Calculated properties

SnAu$_{2}$SrSe$_{4}$ (I222); r2SCAN and r2SCAN+rVV10; refractive index for light polarized along the a axis 2.978; n (E ∥ b) 2.469; refractive index for light polarized along the c axis 2.770
Hg$_{2}$MgTe$_{3}$ (Cmc2$_{1}$); DFT-r2SCAN; refractive index for light polarized along the a axis 2.938; n (E ∥ b) 2.961; refractive index for light polarized along the c axis 2.982
orthorhombic bismuth metasilicate (Cmc2$_{1}$); DFT-r2SCAN; refractive index for light polarized along the a axis 2.043; n (E ∥ b) 2.171; refractive index for light polarized along the c axis 2.184
germanium(IV) oxide (GeO$_{2}$) (Ama2); DFT-r2SCAN; refractive index for light polarized along the a axis 1.615; n (E ∥ b) 1.612; refractive index for light polarized along the c axis 1.606 [experiment: GeO2 (P3121): refractive index = 1.735 (at 589 nm, along c, polarizing microscope); GeO2 (P3221): refractive index = 1.695 (single crystal, at 589 nm, in the basal plane, polarizing microscope)]
BaCaMgSb2 (Cmc2_1); r2SCAN and r2SCAN+rVV10; refractive index for light polarized along the a axis 3.040; n (E ∥ b) 3.032; refractive index for light polarized along the c axis 2.995
GaBiO$_{3}$ (P4mm); DFT-r2SCAN; ordinary index of refraction n$_{o}$ (E ⊥ c) 2.393; refractive index for light polarized along the c axis 2.132
InSr$_{2}$SbS$_{5}$ (Cmc2$_{1}$); DFT-r2SCAN; refractive index for light polarized along the a axis 2.775; n (E ∥ b) 2.484; refractive index for light polarized along the c axis 2.515
CuBSeS (Cc); DFT-r2SCAN; refractive index for light polarized at θ = 32° from z and φ = 180° from x 2.830; n (E ∥ b) 2.902; refractive index for light polarized at θ = 58° from z and φ = 0° from x 2.940
ordered BeTe$_{0.5}$Se$_{0.5}$ (P$\bar{4}$m2); DFT-r2SCAN; ordinary index of refraction n$_{o}$ (E ⊥ c) 2.508; refractive index for light polarized along the c axis 2.505
Ca3C3Se (P-6m2); DFT-r2SCAN; ordinary index of refraction n$_{o}$ (E ⊥ c) 2.149; refractive index for light polarized along the c axis 2.530
sodium silver nitrite (NaAg(NO$_{2}$)$_{2}$) (Fdd2); DFT-r2SCAN; refractive index for light polarized along the a axis 1.502; n (E ∥ b) 1.828; refractive index for light polarized along the c axis 1.692
WHfMgO$_{6}$ (P4$_{2}$nm); DFT-r2SCAN; ordinary index of refraction n$_{o}$ (E ⊥ c) 2.151; refractive index for light polarized along the c axis 2.228
Sb$_{2}$TeS$_{2}$ (R3m); DFT-r2SCAN; ordinary index of refraction n$_{o}$ (E ⊥ c) 4.952; refractive index for light polarized along the c axis 3.561
SnSrTeO$_{6}$ (P312); DFT-r2SCAN; ordinary index of refraction n$_{o}$ (E ⊥ c) 1.851; refractive index for light polarized along the c axis 1.687
AgGeBO4 (I-4); DFT-r2SCAN; ordinary index of refraction n$_{o}$ (E ⊥ c) 1.836; refractive index for light polarized along the c axis 1.804
HfZnBa$_{2}$S$_{5}$ (Cmc2$_{1}$); r2SCAN and r2SCAN+rVV10; refractive index for light polarized along the a axis 2.505; n (E ∥ b) 2.379; refractive index for light polarized along the c axis 2.275
tetragonal TmAgTe2; r2SCAN and r2SCAN+rVV10; ordinary index of refraction n$_{o}$ (E ⊥ c) 3.185; refractive index for light polarized along the c axis 3.051
ZnO (P3m1); DFT-r2SCAN; ordinary index of refraction n$_{o}$ (E ⊥ c) 2.109; refractive index for light polarized along the c axis 2.114 [experiment: ZnO (wurtzite, P63mc): refractive index = 2.02 (single crystal, at 589 nm, in the basal plane, 298 K), refractive index = 2.02 (single crystal, at 589 nm, along c, 298 K)]
Sm$_{3}$NaGeS$_{7}$ (P6$_{3}$); DFT-r2SCAN; ordinary index of refraction n$_{o}$ (E ⊥ c) 2.546; refractive index for light polarized along the c axis 2.584
Bi$_{2}$AgSbS$_{6}$ (R3); r2SCAN and r2SCAN+rVV10; ordinary index of refraction n$_{o}$ (E ⊥ c) 3.367; refractive index for light polarized along the c axis 3.182
Al$_{7}$Te$_{10}$ (R32); DFT-r2SCAN; ordinary index of refraction n$_{o}$ (E ⊥ c) 2.617; refractive index for light polarized along the c axis 2.691
CdIn2Se4 (I-42m); r2SCAN and r2SCAN+rVV10; ordinary index of refraction n$_{o}$ (E ⊥ c) 2.620; refractive index for light polarized along the c axis 2.582
BaMg2BiSb (P3m1); r2SCAN and r2SCAN+rVV10; ordinary index of refraction n$_{o}$ (E ⊥ c) 3.094; refractive index for light polarized along the c axis 3.098
CaZnO2 (P3121); DFT-r2SCAN; ordinary index of refraction n$_{o}$ (E ⊥ c) 1.903; refractive index for light polarized along the c axis 1.909